Calculated properties

| Formula | Symmetry | System | Theory | Remark | Result | measured |
|---|---|---|---|---|---|---|
| GaInS3 | P61 | uniaxial ε_[0001] = -4.5%, ε⊥ = 0 | HSE06 | - | calculated band gap 3.32 eV | unstrained GaInS3 (P61): band gap = 2.73 eV (imaging spectroscopic ellipsometry) |
| Al2AsGaN2 | P3m1 | (10-10)-plane biaxial strain: -0.75% | PBEsol | - | V/N 13.7 Å^3/atom | - |
| F34Fe7Sn7 | C2/m | - | HSE06 | not the ground state | largest local magnetic moment (spin contribution) 4.216 μ_B | - |
| In4GaSb2As3 | Cm | +0.5% biaxial strain in the (100) plane | MACE-MPA-0 (machine-learned potential) | - | energy difference ΔE with respect to the unstrained lattice 0.416 meV atom⁻¹; average in-plane stress (σxx + σyy)/2 (tensile > 0) 0.430 GPa | - |
| Co4Ir2MoTi | Cmmm | - | r2SCAN | - | density of electronic states g(E) within roughly 0.2 eV on either side of the Fermi level 0.589 states/eV per atom | - |
| In4Sc | P21/m | in the unit cell of YIn4 | HSEsol | - | calculated band gap 0.00 eV | - |
| Co8Mn4Ta3V | Pm-3m | - | PBEsol | - | density of electronic states g(E) within roughly 0.4 eV on either side of the Fermi level 0.793 states/eV per atom; spin polarisation near the Fermi level 20.68 %; largest local magnetic moment (spin contribution) 3.223 μ_B | - |
| LaOSi | R-3m | - | MACE-MPA-0 (machine-learned potential) | - | formation enthalpy -2.18 eV/atom | - |
| AlSnTe3 | P-31m | on the lattice of AlGeTe3 | HSE06+D3(BJ) | - | calculated smallest valence-to-conduction band gap at the same k-point 1.077 eV | - |
| Nb2S2SeTe | - | sheet | r2SCAN | - | formation enthalpy -0.97 eV/atom | - |
| LaMnNP | P4/nmm | magnetic moments reversed on every other (110) plane | PBEsol | - | mass density 6.878 g/cm³; mean distance to the closest neighbouring atom 2.042 Å | - |
| NiTi8Zn3 | P4/mmm | - | MS1 | doubtful: it includes the strain energy of another functional's geometry | formation enthalpy -0.23 eV/atom | - |
| AgBiCa2Se4 | P2/m | - | r2SCAN | - | hole effective mass mh* harmonically averaged over directions 0.464 m0; polycrystalline shear modulus in the Voigt-Reuss-Hill approximation 26.66 GPa; Hill Young's modulus EH 69.01 GPa; Hill-averaged Poisson ratio 0.294; polycrystalline longitudinal sound velocity 3.997 km/s | - |
| ordered ScTe0.5S0.5 | P4/mmm | - | LDA | - | θD^el 348.9 K | - |
| Al4AsGaN4 | I-4m2 | - | r2SCAN | - | V/N 12.5 Å^3/atom | - |
| La8Pt2S3Se2Te | C2/m | (100)-plane biaxial strain: -0.75% | MVS | - | density of electronic states g(E) within roughly 0.4 eV on either side of the Fermi level 0.618 states/eV per atom | - |
| In3GaAl2N6 | Cm | - | PBEsol | - | hole effective mass mh* harmonically averaged over directions 0.313 m0; ΔE relative to the Pm ordered structure (50% unlike pairs) 0.827 meV atom⁻¹ | - |
| C3Nb5TaTe6 | Cm | - | rVV10 | without LO-TO splitting | highest Γ-point phonon frequency 537 cm^-1 | - |
| EuSrTi2O6 | I-42m | at 4 GPa | HSE06 | - | magnetic moment per atom 0.70 μB per atom | - |
| PtSn4 | P3121 | - | optB88-vdW | - | density of electronic states g(E) within roughly 0.4 eV on either side of the Fermi level 0.389 states/eV per atom | - |
| tetragonal F3KMn | I4/mcm | - | r2SCAN | not the ground state | magnetic moment per atom 1.00 μB per atom | - |
| Rb3TaTe4 | I-43m | (001)-plane biaxial strain: +1.2% | MS1 | - | electron effective mass m* 0.87 m0 | - |
| Pd2Ni3In2 | C2/m | +1.5% shear strain between [100] and [010] | CHGNet 0.3.0 (machine-learned potential) | - | energy difference ΔE with respect to the unstrained lattice 0.425 meV atom⁻¹; shear component of the stress tensor 0.571 GPa | - |
| MnNb2Se4 | C2/m | magnetic moments reversed on every other (010) plane | PBEsol | - | magnetic moment per atom 0.00 μB per atom | - |
| Ag3Co3CuRh | P-4m2 | - | PET-OMat-S (machine-learned potential) | - | formation enthalpy 0.33 eV/atom | - |
| Cr2LuO8Y | I-4m2 | ferromagnetic | OFR2 | doubtful: it includes the strain energy of another functional's geometry | formation enthalpy -2.66 eV/atom | - |
| NpCr2Ge2 | I4/mmm | - | r2SCAN+SOC | - | magnetic moment per atom 0.69 μB per atom | - |
| rock-salt BaO | Fm-3m | +4.5% shear strain between [001] and [110] | LDA | - | calculated smallest valence-to-conduction band gap at the same k-point 1.754 eV | unstrained BaO (NaCl type, Fm-3m): smallest direct gap = 3.98 eV (single crystal, 2 K, direct gap at X point) |
| MgMn7S4Se4 | P3m1 | - | PBEsol | not the ground state | V/N 23.1 Å^3/atom | - |
| C2Pd2Pt | C2 | in the unit cell of Pd2PtB2 | PBEsol | - | density of electronic states g(E) within roughly 0.2 eV on either side of the Fermi level 0.416 states/eV per atom | - |
| CS2 | Cmce | (010)-plane biaxial strain: +3% | HSE06+BSE | - | binding energy of the first direct exciton 3.023 eV; lowest dipole-allowed exciton energy 3.455 eV | - |
| CMoW | Pca21 | uniaxially strained by +1.6% along [001] | PBEsol | - | V/N 12.3 Å^3/atom | - |